DFT results

Ga2CuLiSe4 (#121), +1% uniaxial strain along [100] by GGA-PBEsol => E_strained − E_unstrained 0.280 meV atom⁻¹, uniaxial stress (+ tensile, − compressive) 0.414 GPa
Al3Ni4Nb2Ge3 (#139) by r²SCAN => mean atomic volume 13.4 Å3/atom
plattnerite (PbO2), +0.75% uniaxial strain along [100] by GGA-PBEsol (remark: without LO-TO splitting) => highest-frequency Γ mode without LO–TO splitting 613 1/cm; vs experiment: unstrained PbO2 (P42/mnm): highest zone-centre phonon 653 cm⁻¹ (Raman)
LuB (#11) by GGA-PBEsol => mean atomic volume 16.0 Å3/atom
AgKC2 (#123), -0.75% biaxial strain in the (110) plane by HSE => theoretical energy band gap 3.38 eV
Zr2CdN (#160) by GGA-PBEsol => direction-averaged ρλ 15.60 10⁻¹⁶ Ω m², (ρλ)_ab 14.03 10⁻¹⁶ Ω m², ρλ along the c-axis 20.07 10⁻¹⁶ Ω m², ν (Hill average) 0.279, longitudinal sound speed in the polycrystalline material 5.367 km/s, transverse sound velocity v_t of the polycrystalline aggregate 2.970 km/s
chalcopyrite InAgSe2 by r²SCAN => theoretical energy band gap 0.39 eV; vs experiment: band gap 1.24 eV (chalcopyrite, direct)
Ti6SiAs (#200) by HSE => mean atomic volume 15.5 Å3/atom
GeSiC (#156), at 12 GPa by DFT-LDA => density of states within about 0.2 eV of the Fermi energy 0.191 states/eV per atom
SnPb2MgTe4 (#10) by r²SCAN => hole effective mass (harmonic mean over directions) 0.066 m_e
B2 ZrCo (#221) by HSEsol (remark: not the ground state; without LO-TO splitting) => highest-frequency Γ mode without LO–TO splitting 200 1/cm
zinc-blende InSb (F-43m) by GGA-PBEsol => mean atomic volume 34.7 Å3/atom; vs experiment: volume 33.98 Å³/atom (diffraction)
Cu3TlS2 (#164) by r²SCAN => direction-averaged lattice contribution to the thermal conductivity at 300 K 0.857 W/m-K, κ_L (⊥ c, 300 K) 1.075 W/m-K, κ_ph ∥ c at 300 K 0.420 W/m-K, directionally averaged lattice thermal conductivity at 300 K without isotope scattering 0.860 W/m-K
NiMnTaTi (#216), -1% biaxial strain in the (001) plane by GGA-PBEsol => density of states within about 0.2 eV of the Fermi energy 1.076 states/eV per atom, mean Fermi velocity ⟨v_F⟩ 2.874 10⁵ m/s, E_strained − E_unstrained 1.599 meV atom⁻¹, mean in-plane stress σ_∥ (positive = tensile) -1.996 GPa
Rh2NiTi3 (#123), on the lattice of Ti3IrRh2 by HISS => density of states within about 0.2 eV of the Fermi energy 0.702 states/eV per atom
RbCsMgBrCl3 (I4mm), +3% biaxial strain in the (001) plane by GGA-PBEsol => mean atomic volume 31.8 Å3/atom
ordered Mg0.25Cd0.25Zn0.5S (#121) by GGA-PBEsol => ΔE_f -0.92 eV per atom
B2 InPd, +1.6% uniaxial strain along [110] by DFT-LDA => lowest q = 0 optical phonon frequency ν_opt (minus sign if imaginary) 140.7 1/cm
RhMn3 (#221), +2.25% biaxial strain in the (001) plane by AM05 (remark: doubtful) => E_strained − E_unstrained 14.00 meV atom⁻¹, mean in-plane stress σ_∥ (positive = tensile) 8.384 GPa
PtRuO4 (#65), -2.4% biaxial strain in the (001) plane by r²SCAN => mean atomic volume 10.3 Å3/atom
TiBaO3 (#148) by DFT-LDA => mean atomic volume 13.7 Å3/atom; vs experiment: TiBaO3 (R3m): volume 12.83 Å³/atom (diffraction)
ordered Ga0.75Al0.25P0.5As0.5 (#42), +1.8% shear strain between [010] and [001] by GGA-PBEsol => E_strained − E_unstrained 1.272 meV atom⁻¹, τ_shear 1.058 GPa
AlCu6Mo (#123) by GGA-PBEsol => mean atomic volume 12.4 Å3/atom
AlIn3Sc3N7 (#160) by GGA-PBEsol (remark: without LO-TO splitting) => highest-frequency Γ mode without LO–TO splitting 642 1/cm